Simulation summary

When a sheet of orthorhombic SnSe (Pnma) (2L) is calculated with MS2, the EA is 3.57 eV. Experimentally, SnSe (orthorhombic (GeS-type, Pnma)) has an electron affinity of 4.03 eV ((100) face, photoemission plus optical absorption).